Simulation summary

SiH3Br (bromosilane) (Cmc21), at 1 GPa
functional: evGW@r2SCAN
calculated smallest direct gap: 8.483 eV

InNaCs2I4 (P2/m), +1% biaxial strain in the (001) plane
functional: DFT-PBEsol
calculated smallest direct gap: 2.727 eV

SnSrK2Te4 (I-42m), -0.75% uniaxial strain along [100]
functional: DFT (LDA)
calculated smallest direct gap: 0.711 eV

TiLi2TeO6 (Fm-3m)
functional: hybrid DFT (HSE06)
calculated smallest direct gap: 3.772 eV
median of the energy distribution of optical transitions: 9.640 eV
observed: TiLi2TeO6 (Pnn2): band gap = 3.67 eV

ordered In0.625Al0.375As0.5Sb0.5 (R3m)
functional: HISS+SOC
calculated smallest direct gap: 0.149 eV

InGaY3N5 (Imm2)
functional: HSEsol+SOC
calculated smallest direct gap: 1.619 eV

ordered In0.75Al0.25P0.75Sb0.25 (Pmm2)
functional: r2SCAN0
calculated smallest direct gap: 2.155 eV

Fr2K2OBr2 (I4/mmm)
functional: hybrid DFT (HSE06)
calculated smallest direct gap: 2.201 eV

monoclinic copper germanium sulfide
functional: M06-SX
calculated smallest direct gap: 1.550 eV
observed: band gap = 1.59 eV (exciton photoluminescence)

N2SeS2O2 (C2/c), at 2 GPa
functional: GLLB-SC
calculated smallest direct gap: 2.007 eV

AgAlO2 (silver aluminate) (P63/mmc)
functional: hybrid DFT (HSE06)
calculated smallest direct gap: 4.134 eV

In2ScN3 (P-3m1), -1.5% biaxial strain in the (0001) plane, other dimensions held
functional: SOGGA
calculated smallest direct gap: 1.332 eV

ordered Mg0.2Cd0.4Hg0.4Te (R3m), +2% biaxial strain in the (0001) plane, other dimensions held
functional: B3LYP
remark: doubtful: the k-mesh, or the interpolation on it, may be too coarse
calculated smallest direct gap: 0.836 eV

MgCdS2 (R3m), +1.5% biaxial strain in the (0001) plane
functional: DD-PBE0
calculated smallest direct gap: 3.226 eV

Ca2BaS3 (Immm)
functional: hybrid DFT (HSE06)
calculated smallest direct gap: 2.852 eV

AuKC2 (P4/mmm)
functional: DFT (r2SCAN)
calculated smallest direct gap: 2.204 eV

Mg2STe (R3m), +4.5% biaxial strain in the (0001) plane, other dimensions held
functional: DFT (LDA)
calculated smallest direct gap: 1.296 eV

RbAgS (P63/mmc)
functional: DFT (r2SCAN)
calculated smallest direct gap: 0.753 eV

In4GaP3As2 (R3m), +3% uniaxial strain along [11-20]
functional: N12-SX
calculated smallest direct gap: 0.667 eV

Al2Te5 (Cmc21), +1% biaxial strain in the (001) plane
functional: HSE06+D3
calculated smallest direct gap: 1.803 eV
total energy per atom referenced to zero strain: 0.935 meV atom⁻¹
mean in-plane stress σ_∥ (positive = tensile): 0.473 GPa

Ga2Al2BAs5 (R3m)
functional: DD-RSH-CAM+SOC
calculated smallest direct gap: 0.717 eV

GaAlBaB2O7 (R3), +2.4% uniaxial strain along [11-20], other dimensions held
functional: hybrid DFT (HSE06)
calculated smallest direct gap: 6.054 eV

Ge2Si (P-3m1), -0.75% biaxial strain in the (0001) plane
functional: hybrid DFT (HSE06)
calculated smallest direct gap: 1.296 eV

Ga4Pb3CaO10 (P1)
functional: hybrid DFT (HSE06)
calculated smallest direct gap: 2.682 eV